Calculated properties

| compound | symmetry | theory | result | measured |
|---|---|---|---|---|
| Ti2Pt3Ag | P4/mmm | DFT-r2SCAN | crystallographic density Dx 14.02 g cm⁻³; energy relative to competing phases 59 meV/atom; E_coh 5.67 eV atom⁻¹; density of states at the Fermi energy 0.47 per eV per atom | - |
| AlIrS5Sr2 | P2/c | DFT-r2SCAN | calculated minimum direct energy gap 1.80 eV | - |
| Fe3GaO6 | Pna21 | DFT-HSE06 | largest atomic magnetic moment 3.95 μ_B; net magnetization 0.55 T; energy advantage of parallel spin alignment over the best alternative arrangement -162 meV per magnetic atom | - |
| As4Ga2MgSi | I-4 | r2SCAN+rVV10 | ΔHf -0.39 eV atom⁻¹ | - |
| Al2As2O17Sr7Ti4V2 | I4/mmm | DFT-r2SCAN | ΔHf -3.01 eV atom⁻¹ | - |
| Li2Se2O7 | P-1 | G0W0@r2SCAN | smallest direct quasiparticle gap from G0W0 on top of r2SCAN 7.35 eV; lowest direct bandgap relative to the fundamental bandgap (one-shot GW from r2SCAN) 0.00 eV | - |
| Al2Te5Ti | P-1 | r2SCAN+rVV10 | cell volume per atom 32.1 Å³ per atom | - |
| ScAl2Mo3O9 | P-3 | r2SCAN+U | cell volume per atom 10.8 Å³ per atom | - |
| monoclinic Cr3Te4 | - | DFT-r2SCAN | largest atomic magnetic moment 3.57 μ_B; net magnetization 0.66 T; absolute spin polarisation at the Fermi level 99 %; energy advantage of parallel spin alignment over the best alternative arrangement 30 meV per magnetic atom | ordered moment 2.68 μB (monoclinic, single crystal, for Cr, 3 K, field-dependent magnetization M(H)), saturation moment per atom 0.986 μB (monoclinic) |
| beryllium nitride (Be3N2) | Pnma | DFT-r2SCAN | crystallographic density Dx 2.54 g cm⁻³; energy relative to competing phases 346 meV/atom; E_coh 5.07 eV atom⁻¹ | Be3N2 (Ia-3): density 2.7 g/cm³ (298 K) |
| BaO4Sc2 | Fd-3m | DFT-PBEsol | crystallographic density Dx 4.68 g cm⁻³; energy relative to competing phases 104 meV/atom | - |
| Ca3ZrO5 | C2/m | DFT-r2SCAN | ΔHf -3.38 eV atom⁻¹ | - |